The (11-20) surface of RuIr in R-3m (4.1 Å film) was studied in revPBE, where its calculated band gap equals 0.00 eV.
The (110) surface of TiWSi4 in F222 (4.0 Å film) was studied in GGA-PBEsol, where its mean distance to the nearest neighbour equals 2.542 Å, its distance between the film's outermost nuclei equals 2.326 Å and its shortest distance between two atoms equals 2.494 Å.
Within PET-MAD-S 1.6 (machine-learned potential), trigonal AlAs$_{8}$Ga$_{4}$In$_{3}$ in #156 is found to have an elastic constant C44 of 27.99 GPa, a highest zone-centre vibration of the computed cell of 346.1 cm⁻¹ and an energy of mixing from InGaAs2 and AlGaAs2 in the P3m1 structure of 0.833 meV/atom.
Within WC, SrCuO2 in Cmcm (remark: doubtful: it includes the strain energy of another functional's geometry) is found to have a formation energy of -1.86 eV per atom.
Within r²SCAN, the (1 1 1) facet of cubic F$_{2}$Sr in #225 (d$_{slab}$ = 16.6 Å) is found to have a calculated band gap of 7.24 eV.
When Ga2O3 (R-3c) is measured, the band gap is 5.1 eV (α, corundum). corundum-type Ga$_{2}$O$_{3}$ was studied in HSE06@PBE, where its calculated widest gap near the Fermi level equals 4.404 eV and its calculated gap between filled and empty levels equals 4.404 eV.
An ultrathin sheet of rhombohedral S$_{3}$Sb$_{2}$ in #166 (1 layer thick) was studied in SevenNet-l3i5+D3(BJ) (machine-learned potential), where its formation energy equals -0.29 eV per atom.
Within HSE06@PBE, monoclinic Hf$_{3}$SSe$_{7}$Zr in #8 is found to have a calculated band gap of 1.03 eV.
In the lab, AsGa (cubic, F-43m) shows an electron affinity of 4.07 eV. The (11$\bar{2}$0) facet of wurtzite AsGa (d$_{slab}$ = 4.1 Å) was studied in GGA-PBE, where its electron affinity equals 3.69 eV.
Neutral interstitial Ga (Ga$_\text{i}$) in GaN (N-rich environment, 36 atoms per supercell) was studied in WC (remark: doubtful: it includes the strain energy of another functional's geometry), where its formation energy equals 9.12 eV.
Within optB88-vdW, a sheet of TiS2 in P-3m1 (3 layers) is found to have a work function of 5.90 eV.
ScInGa2O6 in R3 was studied in r²SCAN (remark: doubtful: it includes the strain energy of another functional's geometry), where its formation energy equals -2.42 eV per atom.
orthorhombic CdPb$_{3}$Rh$_{2}$ in #42 was studied in GGA-PBE, where its density of states within about 0.2 eV of the Fermi level equals 0.538 states/eV per atom.
Within GGA-PBEsol, Cd substituting for In in InPS4 in I-4 (1 in 5) is found to have a lattice constant a of 5.627 Å, a lattice constant c of 8.978 Å, a mean distance from the doped site to its 4 nearest neighbours of 2.533 Å and a change in volume per atom of -0.605 %.
Within GGA-PBEsol, trigonal Hf$_{3}$Mn$_{8}$Zr in #156 is found to have a density of 10.89 g/cm³, a mean distance to the nearest neighbour of 2.536 Å, a lattice constant a of 4.836 Å, a lattice constant c of 8.030 Å, a mean distance from Zr to its 16 nearest neighbours of 2.883 Å and a mean distance from Hf to its 16 nearest neighbours of 2.879 Å.
rhombohedral Bi$_{2}$GeSe$_{2}$Te$_{2}$ in #160 was studied in LAK, where its hole mass (harmonic mean over directions) equals 0.745 m_e.
The (1 1 0) facet of cubic Be$_{2}$CoMn in #225 (d$_{slab}$ = 7.4 Å) was studied in GGA-PBEsol, where its net magnetic moment equals 0.85 μB per atom.
Within GGA-PBE, the (001) surface of rock-salt LiBr in Fm-3m (8.3 Å film) is found to have an electron affinity of 1.79 eV.
Within HSE06@PBE, trigonal Cd$_{2}$SeTe in #156 is found to have a calculated widest gap near the Fermi level of 0.899 eV and a calculated gap between filled and empty levels of 0.899 eV.
Within r²SCAN, the (110) surface of PbSnTe2 in P4/mmm (12.7 Å film) is found to have an electron affinity of 3.48 eV.
A neutral C-on-Si antisite in SiC3 in R3m (under -0.75% of biaxial strain in the (0001) plane ({111} on the underlying cubic axes), 28-atom cell) was studied in PBE+D3, where its calculated widest gap near the Fermi level equals 1.602 eV and its calculated gap between filled and empty levels equals 1.602 eV.
Experiment gives SSeSn (alloy, P-3m1) a band gap of 1.59 eV (nanostructure, diffuse reflectance). monoclinic SSeSn in #8 was studied in PBEsol+D3, where its calculated widest gap near the Fermi level equals 0.693 eV and its calculated gap between filled and empty levels equals 0.693 eV.
A (010)-cut slab of PbTe (around 8 angstroms thick, outermost tellurium swapped out for sulfur) was studied in HSEsol, where its calculated band gap equals 0.96 eV.
Within SevenNet-0 (machine-learned potential), Hf2Zr3N5 in C2/m is found to have a bulk modulus of 268 GPa.
Within r²SCAN, tetragonal BiP$_{3}$Sb$_{4}$Sr$_{4}$ in #107 (remark: doubtful: the cell and its end members may not have kept one structure) is found to have an energy of mixing from SrSbP and SrSbBi in the P4/nmm structure of 31.45 meV/atom.
Within GGA-PBEsol, the (11$\bar{2}$0) facet of trigonal CHfMoN in #156 (d$_{slab}$ = 7.4 Å) is found to have a density of states within about 0.2 eV of the Fermi level of 0.561 states/eV per atom.
Within rev-vdW-DF2, a sheet of Ge4SSeTe2 in Pm (1 layer) is found to have an electron affinity of 3.87 eV.
Within GGA-PBE, Bi substituting for Nb (site 1 of 5) in Ta3Nb5N8 in Pm (1 in 10) (remark: doubtful: it includes the strain energy of another functional's geometry) is found to have a substitution energy of 7.12 eV.
The (0 1 0) facet of monoclinic CuIn$_{2}$ in #12 (d$_{slab}$ = 8.6 Å) was studied in GGA-PBEsol (remark: doubtful), where its density of states within about 0.2 eV of the Fermi level equals 0.517 states/eV per atom.
Within GGA-PBE, the (11$\bar{2}$0) facet of rhombohedral AsPSiZn in #160 (d$_{slab}$ = 3.9 Å) is found to have an ionization potential of 4.87 eV.
Within r2SCAN+D4, the neutral Al vacancy (V$_\text{Al}$) (site 3 of 4) in kyanite (Al$_{2}$O$_{5}$Si) (32-atom supercell) is found to have a net spin moment of the cell of 3 μB and a largest spin moment on one atom of 0.459 μB.
Zn substituting for B in calcite-type AlBO3 in R-3c (1 in 8) was studied in DFT-LDA, where its net spin moment of the cell equals 1 μB and its largest spin moment on one atom equals 0.187 μB.